We ran HSE on F3 H1 V2 (No. 38) and found that its calculated VBM–CBM gap is 3.79 eV.
We ran r²SCAN on N4 Sc1 Ta1 Zr1 (No. 91) (no spin) and found that its calculated VBM–CBM gap is 1.10 eV.
When Gd1 H6 Rb1 Ru1 (No. 216) is calculated with HSE, the calculated VBM–CBM gap is 3.32 eV.
When Er1 O4 Ru1 (No. 2) is calculated with HSE (remark: 4f levels left out), the calculated VBM–CBM gap is 1.88 eV.
We ran HSE on Y2BeAl2O7 (P-421m) and found that its calculated VBM–CBM gap is 5.90 eV.
We ran HSE on Fe2 Ga1 Mn1 O12 Y4 (No. 14) and found that its calculated VBM–CBM gap is 2.68 eV.
When N4 P2 S1 Si1 (No. 2) is calculated with r2SCAN+rVV10, the calculated VBM–CBM gap is 3.28 eV.
We ran HSE on NiAs-type cobaltous sulfide (No. 194) and found that its calculated VBM–CBM gap is 0.00 eV.
We ran r²SCAN on La1 Ni5 O20 Sr9 (No. 79) and found that its calculated VBM–CBM gap is 0.00 eV.
Measurements on Bi3 Co1 (Pnma) find a band gap of 0 eV (a metal, no gap). When Bi3 Co1 (No. 13) is calculated with r2SCAN+rVV10, the calculated VBM–CBM gap is 0.00 eV.
We ran r2SCAN+rVV10 on Fe2PdS4 (C2/c) and found that its calculated VBM–CBM gap is 0.49 eV.
When Fe2 Mn3 Ni4 O16 Si3 (No. 160) is calculated with HSE, the calculated VBM–CBM gap is 1.82 eV.
Experiment gives AlAs (F-43m) a band gap of 2.17 eV (298 K). We ran HSE on wurtzite AlAs (P63mc) and found that its calculated VBM–CBM gap is 2.40 eV.
When zinc dihydride (No. 122) is calculated with r²SCAN, the calculated VBM–CBM gap is 3.85 eV.
In the lab, Bi2MgO6 (P42/mnm) shows a band gap of 1.66 eV (trirutile, powder, UV-Vis diffuse reflectance). We ran G0W0 with spin-orbit coupling on Bi2MgO6 (P42/mnm) and found that its calculated VBM–CBM gap is 1.20 eV.
We ran r2SCAN+rVV10 on Sr3SnSe4 (Pm-3m) and found that its calculated VBM–CBM gap is 0.62 eV.